Computed values

## Sn$_{4}$As$_{3}$ (space group R-3m)
SCAN results
formation energy: -0.03 eV per atom

## Ce$_{2}$O$_{3}$ (space group P-3m1)
r²SCAN+rVV10 results
formation energy: -3.66 eV per atom
measured: formation enthalpy = -429.31 kcal/mol (hexagonal, 298.15 K, oxygen bomb calorimetry)

## chalcopyrite AgGaS2 (space group I-42d)
MS2 results
formation energy: -0.49 eV per atom
measured: formation enthalpy = -302.8 kJ/mol, or -0.7846 eV/atom (298 K, EMF)

## Rh$_{2}$Si (space group Pnma)
PBE+D3 results
formation energy: -0.79 eV per atom

## 3R-LaCuO$_{2}$
MS2 results
formation energy: -2.32 eV per atom

## LaB4 (space group P4/mbm)
GGA-PBEsol results
formation energy: -0.59 eV per atom

## monticellite (CaMgSiO$_{4}$) (space group Pnma)
SCAN results
formation energy: -3.25 eV per atom
measured: formation enthalpy = -2250 kJ/mol, or -3.3314 eV/atom (monticellite, 298 K)

## orthorhombic SiP
PET-MAD (a learned potential that was trained on r²SCAN), at its own relaxed structure and not DFT's results
formation energy: -0.17 eV per atom
measured: formation enthalpy = -15 kcal/mol

## marcasite-type RuP2 (space group Pnnm)
BEEF-vdW results
formation energy: -0.57 eV per atom

## Ba$_{3}$Bi$_{2}$TeO$_{9}$ (space group P-3c1)
r²SCAN+D3 results
formation energy: -2.15 eV per atom

## gamma-CuTi-type TiAg
PET-OMATPES (a learned potential that was trained on r²SCAN), at its own relaxed structure and not DFT's results
formation energy: -0.06 eV per atom
measured: formation enthalpy = -3.199 kJ/mol (powder, direct synthesis calorimetry)

## BaZnF$_{4}$ (space group Cmc2$_{1}$)
rev-vdW-DF2 results
formation energy: -3.23 eV per atom

## δ′-LiAl$_{3}$
RPBE results
formation energy: -0.09 eV per atom

## marcasite-type OsP$_{2}$
r²SCAN+D3 results
formation energy: -0.64 eV per atom
measured: formation enthalpy = -31.5 kcal/mol, or -0.455 eV/atom (298 K)

## CaB$_{6}$ (space group Pm-3m)
vdW-DF-cx results
formation energy: -0.41 eV per atom
measured: formation enthalpy = -28.6 kcal/mol (298 K)

## Tl$_{2}$CeP$_{2}$S$_{7}$ (space group P2$_{1}$/c)
HSE results
formation energy: -0.89 eV per atom

## tetragonal RbH$_{2}$PO$_{4}$
B3LYP results
formation energy: -1.90 eV per atom
measured: formation enthalpy = -1569.7 kJ/mol (298 K)

## B1 RbBr
MACE-MPA-0 (a learned potential that was trained on PBE), at its own relaxed structure and not DFT's results
formation energy: -1.77 eV per atom
measured: formation enthalpy = -95.82 kcal/mol (298 K)

## tetragonal BaTiO$_{3}$
vdW-DF-cx results
formation energy: -3.31 eV per atom
measured: formation enthalpy = -1659.8 kJ/mol, or -3.4405 eV/atom (298 K)

## MoB-type WB
revPBE+D3 results
formation energy: -0.47 eV per atom
measured: formation enthalpy = -63 kJ/mol (α, tetragonal Bg α-MoB-type, 298 K)

## M'-YTaO$_{4}$ (space group P2/c)
rev-vdW-DF2 results
formation energy: -3.46 eV per atom
measured: formation enthalpy = -2067 kJ/mol, or -3.571 eV/atom (M' monoclinic, powder, 298 K, oxide melt solution calorimetry with literature oxide enthalpies)

## B2 TiCo (space group Pm-3m)
PET-OMATPES (a learned potential that was trained on r²SCAN), at its own relaxed structure and not DFT's results
formation energy: -0.42 eV per atom
measured: formation enthalpy = -82.6 kJ/mol (298 K, direct synthesis calorimetry)

## CsCeCdSe$_{3}$ (space group Cmcm)
r²SCAN+D3 results
formation energy: -1.61 eV per atom

## CoP$_{3}$ (space group Im-3)
revTPSS results
formation energy: -0.51 eV per atom
measured: formation enthalpy = -65 kcal/mol (298 K)

## Tl$_{4}$CdI$_{6}$ (space group P4/mnc)
GGA-PBEsol results
formation energy: -0.59 eV per atom

## YCo$_{3}$B$_{2}$ (space group P6/mmm)
revPBE results
formation energy: -0.47 eV per atom

## Ba$_{4}$Cu$_{3}$Ge$_{20}$ (space group Pm-3n)
PBE0 results
formation energy: -0.29 eV per atom

## C15 CsBi$_{2}$
vdW-DF2 results
formation energy: -0.36 eV per atom

## 1T-TiTe$_{2}$ (space group P-3m1)
HSE06, corrected for spin-orbit coupling results
formation energy: -0.83 eV per atom
measured: formation enthalpy = -50.9 kcal/mol

## TbScO$_{3}$ (space group Pnma)
optB88-vdW results
formation energy: -3.86 eV per atom

## α-BeH$_{2}$ (space group Ibam)
HSE06+D3 results
formation energy: -0.05 eV per atom
measured: BeH2 (amorphous): formation enthalpy = -19 kJ/mol

## Ni4B3 (space group Pnma)
PET-OMat (a learned potential that was trained on PBE), at its own relaxed structure and not DFT's results
formation energy: -0.27 eV per atom
measured: formation enthalpy = -179.1 kJ/mol, or -0.2652 eV/atom (orthorhombic, 298 K)